Computed values

r2SCAN run on V4S9I4 (space group P4/nmm), bands: r2scan finished: energy width W of the d bands nearest the Fermi level = 0.63 eV, t_max (frontier d bands) = 0.119 eV, electronic dimensionality from the connectivity of the dominant hopping integrals = 2, frontier d-level spread = 0.00 eV
PBEsol+DMFT at 600 K, paramagnetic run on Fe4Sr4O11 (space group No. 139), double counting: following, kelvin: 600 finished: DMFT band gap in the paramagnetic phase = 0.3 eV, largest long-time local moment (z component, paramagnetic DMFT) = 4.4 μ_B, maximum instantaneous local moment along a single axis (DMFT) = 4.50 μ_B
r2SCAN+rVV10 run on K2H2S3O11 (space group No. 5) finished: formation energy per atom = -1.58 eV atom⁻¹
r2SCAN run on Li2Cu2IrO6 (space group C2/m) finished: net magnetization = 0.00 μ_B/atom
HSEsol run on RbPS3 (space group No. 20) finished: theoretical minimum vertical gap between the valence and conduction bands = 3.97 eV, mass density = 2.59 g cm⁻³, E_compound − E_competing phases = 11 meV atom⁻¹
r2SCAN run on Eu2BeZnSi2 (space group Pmmn) finished: site magnetic moment (max.) = 6.75 μ_B, magnetization = 1.31 T, Fermi-level spin polarization magnitude = 92 %, energy change from FM to the most stable non-FM ordering = 32 meV per magnetic atom
r2SCAN+rVV10 run on K2S3 (space group Cmc21) finished: average volume per atom = 26.3 Å³ per atom [experimental value: volume = 27.08 Å³/atom (diffraction)]
r2SCAN+D4 run on PbFCl-type ZrOS finished: average volume per atom = 13.7 Å³ per atom [experimental value: ZrOS (P213): volume = 15.40 Å³/atom (diffraction)]
HSE06 run on Bi2Au3K2Cs (space group No. 166) finished: theoretical minimum vertical gap between the valence and conduction bands = 1.39 eV
r2SCAN+rVV10 run on Pd2CuBr2Cl4 (space group No. 2) finished: site magnetic moment (max.) = 0.58 μ_B, magnetization = 0.00 T, energy change from FM to the most stable non-FM ordering = -3 meV per magnetic atom
PBE0 run on TiZr5Ca6F36 (space group No. 12) finished: theoretical E_gap = 8.02 eV
r2SCAN run on RhFe7H (space group No. 25) finished: average volume per atom = 11.1 Å³ per atom
r2SCAN run on LuCdAl (space group P-3m1) finished: average volume per atom = 21.7 Å³ per atom
r2SCAN+U run on NiNaO2 (space group No. 33) finished: theoretical E_gap = 1.93 eV
r2SCAN run on LuCa2LiO4 (space group No. 42) finished: theoretical E_gap = 4.44 eV
r2SCAN run on TaAlO4 (space group No. 109) finished: mass density = 7.30 g cm⁻³, E_compound − E_competing phases = 42 meV atom⁻¹, E_coh = 6.99 eV atom⁻¹ [experimental value: TaAlO4 (alumotantite, Pbcn): density = 7.47 g/cm³]
r2SCAN run on Mn5CuAu3 (space group Amm2) finished: site magnetic moment (max.) = 3.99 μ_B, magnetization = 0.00 T, Fermi-level spin polarization magnitude = 0.0 %, energy change from FM to the most stable non-FM ordering = -306 meV per magnetic atom
PBE run on Cs3BP2 (space group No. 71) finished: mass density = 3.34 g cm⁻³, E_compound − E_competing phases = 12 meV atom⁻¹, E_coh = 2.97 eV atom⁻¹ [experimental value: Cs3BP2 (phase not stated): density = 3.548 g/cm³ (single crystal, calculated from X-ray cell)]
r2SCAN run on AlLuF6 (space group No. 149) finished: formation energy per atom = -4.08 eV atom⁻¹
r2SCAN run on NbCuBa2O6 (space group No. 225) finished: mass density = 6.68 g cm⁻³, E_coh = 5.68 eV atom⁻¹
r2SCAN run on orthorhombic perovskite HfEuO3 finished: net magnetization = 0.00 μ_B/atom
HSE06 run on Li13N3S2 (space group No. 38) finished: theoretical E_gap = 2.37 eV
r2SCAN+rVV10 run on Sn2(BF4)F3 (space group C2/m) finished: net magnetization = 0.00 μ_B/atom
rev-vdW-DF2 run on Be2Zr2Te (space group No. 166) finished: average volume per atom = 17.7 Å³ per atom
HSE06 run on MoNbRa2O6 (space group No. 225) finished: magnetization = 0.00 T
r2SCAN run on NiLiH3 (space group No. 221) finished: formation energy per atom = -0.29 eV atom⁻¹
r2SCAN+U run on LiNiVO4 (space group Imma), element: Li finished: average binding energy of the Li atoms = 4.78 eV atom⁻¹, V_avg for 100% Li extraction = 4.78 V, V_avg for complete Li removal = 4.78 V
r2SCAN run on Sn4RuMo (space group No. 125) finished: net magnetization = 0.00 μ_B/atom
HSEsol run on InLuN2 (space group No. 26) finished: theoretical minimum vertical gap between the valence and conduction bands = 2.57 eV, mass density = 8.41 g cm⁻³, E_compound − E_competing phases = 144 meV atom⁻¹
r2SCAN run on CaGdReO6 (space group C222) finished: formation energy per atom = -2.65 eV atom⁻¹
PBE run on CsH4BO4 (space group P4/n) finished: mass density = 3.04 g cm⁻³, E_coh = 4.39 eV atom⁻¹
r2SCAN+U run on RuMn2Ca4O9 (space group No. 146) finished: net magnetization = 0.00 μ_B/atom